Computed values

- Ag2AuSb4 (C2/m): r2SCAN meta-GGA volume 25 Å³ per atom
- TaNbCo3Al3 (P4mm), +2% biaxial strain in the (001) plane: GGA-PBEsol volume 14 Å³ per atom
- Nb8Au (I4/mmm), ε_biax = +2% in the (001) plane: r2SCAN meta-GGA volume 18 Å³ per atom
- NiPd2Sn4 (Cm), -3% biaxial strain in the (010) plane: MACE-MPA-0 (machine-learned potential) volume 20 Å³ per atom
- BaAg2GeSe3S (Cm), -0.75% biaxial strain in the (010) plane: GGA-PBEsol volume 25 Å³ per atom
- CrPt5 (P4/mmm), -1% biaxial strain in the (001) plane: PET-OMat-S (machine-learned potential) volume 15 Å³ per atom
- ordered Al0.4Ga0.6As (Imm2): PET-OMat-S+D3(BJ) (machine-learned potential) volume 23 Å³ per atom
- Li2S (P6_3/mmc): PBEsol+D3 volume 15 Å³ per atom; vs experiment: Li2S (Fm-3m): volume 15.62 Å³/atom (diffraction)
- InTe2 (P-3m1): HSE06+D3(BJ) volume 28 Å³ per atom
- TiWPt2Al4 (Pmm2), ε_biax = -2% in the (001) plane: GGA-PBEsol volume 15 Å³ per atom
- Ta8Hg (I4/mmm), ε_[110] = +0.8%, uniaxial: r2SCAN meta-GGA volume 18 Å³ per atom
- ScSiO (R-3m): HSE06 hybrid DFT volume 15 Å³ per atom
- Ca2MnI6 (R-3): r²SCAN+rVV10 volume 38 Å³ per atom
- Sb4Te4Se3S (P1), -3% uniaxial strain along [010]: GGA-PBEsol volume 28 Å³ per atom
- Ca2GaNbO6 (I4/m): MACE-MPA-0 (machine-learned potential) volume 12 Å³ per atom
- Na2H2Te (C2/c): r2SCAN meta-GGA volume 20 Å³ per atom
- Mg4Ge3Se5Te2 (R3m): MACE-MPA-0 (machine-learned potential) volume 23 Å³ per atom
- Ti2TaV3C4 (P-3m1), 12 GPa: GGA-PBEsol volume 11 Å³ per atom
- HfTaW2C4 (C2/m): r2SCAN meta-GGA volume 11 Å³ per atom
- Be2SbN3 (Cmc21): HSE06 hybrid DFT volume 10 Å³ per atom
- Ti2BiSb3 (Fmm2), ε_biax = +1% in the (001) plane: vdW-DF volume 25 Å³ per atom
- NbCo2 (P6_3/mmc), ε_biax = -3% in the (10-10) plane: PET-OMat-S (machine-learned potential) volume 12 Å³ per atom; vs experiment: unstrained NbCo2 (Fd-3m): volume 12.95 Å³/atom (diffraction)
- Cs2KTiF6 (Fm-3m): r2SCAN meta-GGA volume 19 Å³ per atom; vs experiment: volume 18.93 Å³/atom (diffraction)
- V2Cu (Fmmm), ε_biax = +0.8% in the (001) plane: r2SCAN meta-GGA volume 13 Å³ per atom